{"formula": "tetragonal Pt₇GeSi₆", "sg": "#123", "xc": "BEEF-vdW", "density of states N(E) averaged over approximately EF ± 0.4 eV [states/eV per atom]": 0.373}
{"formula": "cubic niobium diselenide (NbSe₂)", "sg": "#205", "xc": "HSE06+D3(BJ)", "density of states N(E) averaged over approximately EF ± 0.4 eV [states/eV per atom]": 0.674}
{"formula": "hexagonal MoNbC₂", "sg": "#189", "xc": "HSE06", "remark": "doubtful: the average over energy may be far from the value at the Fermi level itself, and can even change the other way", "density of states N(E) averaged over approximately EF ± 0.4 eV [states/eV per atom]": 0.475}
{"formula": "monoclinic Ta₅S₈", "sg": "#12", "xc": "mBEEF", "density of states N(E) averaged over approximately EF ± 0.4 eV [states/eV per atom]": 0.336}
{"formula": "Ga4GeSe3", "sg": "P2/c", "xc": "PBEsol", "density of states N(E) averaged over approximately EF ± 0.4 eV [states/eV per atom]": 0.274}
{"formula": "orthorhombic CoTiSi", "sg": "#62", "case": "-0.8% biaxial strain in the (001) plane", "xc": "r²SCAN", "density of states N(E) averaged over approximately EF ± 0.4 eV [states/eV per atom]": 0.711, "strain-induced change in total energy [meV per atom]": 1.871, "mean in-plane normal stress in the tension-positive convention [GPa]": -2.606}
{"formula": "trigonal Cu₃MgS₃Te", "sg": "#156", "xc": "LDA", "density of states N(E) averaged over approximately EF ± 0.4 eV [states/eV per atom]": 0.647}
{"formula": "ZrPtGe", "sg": "Pnma", "xc": "HSE12s+SOC", "density of states N(E) averaged over approximately EF ± 0.4 eV [states/eV per atom]": 0.168}
{"formula": "orthorhombic Zn₃FeO₄", "sg": "#38", "case": "spins parallel", "xc": "r²SCAN-L", "density of states N(E) averaged over approximately EF ± 0.4 eV [states/eV per atom]": 0.190, "degree of spin polarisation around EF [%]": -85.10, "max. atomic spin moment ms [μ_B]": 3.552}
{"formula": "YRu12B6", "sg": "R-3m", "xc": "r²SCAN+SOC", "density of states N(E) averaged over approximately EF ± 0.4 eV [states/eV per atom]": 0.686}
{"formula": "monoclinic SnNbHf₂S₈", "sg": "#10", "case": "+2% uniaxial strain along [001], other dimensions held", "xc": "rVV10", "density of states N(E) averaged over approximately EF ± 0.4 eV [states/eV per atom]": 0.275, "strain-induced change in total energy [meV per atom]": 2.879, "uniaxial stress σ (positive in tension) [GPa]": 2.077}
{"formula": "Sn2Zr2Se7Te", "sg": "Pm", "xc": "LDA", "density of states N(E) averaged over approximately EF ± 0.4 eV [states/eV per atom]": 0.320}
{"formula": "orthorhombic BiNiBa₄O₈", "sg": "#65", "case": "+4.5% uniaxial strain along [001], other dimensions held", "xc": "PBEsol", "density of states N(E) averaged over approximately EF ± 0.4 eV [states/eV per atom]": 0.358, "strain-induced change in total energy [meV per atom]": 15.69, "uniaxial stress σ (positive in tension) [GPa]": 6.900}
{"formula": "Hf2Zr2S5Te3", "sg": "Pm", "case": "-3.6% uniaxial strain along [001], other dimensions held", "xc": "r²SCAN+D3(BJ)", "density of states N(E) averaged over approximately EF ± 0.4 eV [states/eV per atom]": 0.153, "strain-induced change in total energy [meV per atom]": 13.12, "uniaxial stress σ (positive in tension) [GPa]": -4.499}
{"formula": "YScZr6Cu4", "sg": "I4mm", "xc": "HSEsol", "density of states N(E) averaged over approximately EF ± 0.4 eV [states/eV per atom]": 0.660}
{"formula": "tetragonal Sn₂AuPdAg₂", "sg": "#129", "case": "on the lattice of Cu2PdAuSn2", "xc": "PBEsol", "density of states N(E) averaged over approximately EF ± 0.4 eV [states/eV per atom]": 0.298}
{"formula": "tetragonal Mo₅W₂Ta", "sg": "#131", "xc": "HSE06", "density of states N(E) averaged over approximately EF ± 0.4 eV [states/eV per atom]": 0.374}
{"formula": "Sn6Ge7Pb3", "sg": "Pm", "case": "at 1 GPa", "xc": "PBEsol", "density of states N(E) averaged over approximately EF ± 0.4 eV [states/eV per atom]": 0.219}
{"formula": "Ti3Si2O", "sg": "C2/m", "xc": "LDA", "density of states N(E) averaged over approximately EF ± 0.4 eV [states/eV per atom]": 0.646}
{"formula": "tetragonal Al₃Cu₇Ru₂", "sg": "#119", "case": "+2% biaxial strain in the (001) plane", "xc": "BEEF-vdW", "density of states N(E) averaged over approximately EF ± 0.4 eV [states/eV per atom]": 0.446, "degree of spin polarisation around EF [%]": -3.93, "max. atomic spin moment ms [μ_B]": 0.261}
{"formula": "hexagonal GaW₃C₂", "sg": "#194", "case": "at 4 GPa", "xc": "PBEsol", "density of states N(E) averaged over approximately EF ± 0.4 eV [states/eV per atom]": 0.590}
{"formula": "monoclinic Mo₃TiSe₅Te₃", "sg": "#8", "case": "+0.75% biaxial strain in the (100) plane", "xc": "r²SCAN+D3(BJ)", "density of states N(E) averaged over approximately EF ± 0.4 eV [states/eV per atom]": 0.373, "strain-induced change in total energy [meV per atom]": 1.061, "mean in-plane normal stress in the tension-positive convention [GPa]": 1.131}
{"formula": "tetragonal dinickel phosphide (Ni₂P)", "sg": "#140", "xc": "r²SCAN", "density of states N(E) averaged over approximately EF ± 0.4 eV [states/eV per atom]": 0.569}
{"formula": "tetragonal AlMn₂Si", "sg": "#139", "case": "spins alternating (001) planes", "xc": "r²SCAN-L", "density of states N(E) averaged over approximately EF ± 0.4 eV [states/eV per atom]": 0.538, "degree of spin polarisation around EF [%]": 14.51, "max. atomic spin moment ms [μ_B]": 2.498}
{"formula": "MgMnIn4Se8", "sg": "R3m", "xc": "LDA", "remark": "not the ground state", "density of states N(E) averaged over approximately EF ± 0.4 eV [states/eV per atom]": 0.210, "degree of spin polarisation around EF [%]": 21.74, "max. atomic spin moment ms [μ_B]": 4.015}
{"formula": "epsilon-cobalt", "sg": "#213", "case": "-3% biaxial strain in the (110) plane", "xc": "PBEsol", "density of states N(E) averaged over approximately EF ± 0.4 eV [states/eV per atom]": 1.044, "degree of spin polarisation around EF [%]": -59.94, "max. atomic spin moment ms [μ_B]": 1.711, "mean in-plane normal stress in the tension-positive convention [GPa]": -13.51, "measured": "unstrained Co (P63/mmc): ordered moment = 1.71 μB (powder, for Co)"}
{"formula": "hexagonal tungsten diboride (WB₂)", "sg": "#191", "case": "on the lattice of MnB2", "xc": "PBEsol", "density of states N(E) averaged over approximately EF ± 0.4 eV [states/eV per atom]": 0.346}
{"formula": "Ge5C", "sg": "Fmmm", "xc": "PBEsol", "density of states N(E) averaged over approximately EF ± 0.4 eV [states/eV per atom]": 0.181}
{"formula": "monoclinic Ir₄Zr₄Si₃Ge", "sg": "#6", "case": "-4.5% uniaxial strain along [100]", "xc": "r²SCAN", "density of states N(E) averaged over approximately EF ± 0.4 eV [states/eV per atom]": 0.522, "strain-induced change in total energy [meV per atom]": 28.58, "uniaxial stress σ (positive in tension) [GPa]": -12.52}
{"formula": "FeCo2Ni9", "sg": "P4/mmm", "case": "at 4 GPa", "xc": "AM05", "density of states N(E) averaged over approximately EF ± 0.4 eV [states/eV per atom]": 1.267, "degree of spin polarisation around EF [%]": -69.24, "max. atomic spin moment ms [μ_B]": 2.752}
{"formula": "tetragonal PbPu₃", "sg": "#99", "xc": "PBEsol+SOC", "density of states N(E) averaged over approximately EF ± 0.4 eV [states/eV per atom]": 3.145, "max. atomic spin moment ms [μ_B]": 4.806, "maximum absolute local orbital moment [μ_B]": 2.141}
{"formula": "hexagonal GaAuZr", "sg": "#187", "xc": "OFR2", "density of states N(E) averaged over approximately EF ± 0.4 eV [states/eV per atom]": 0.349}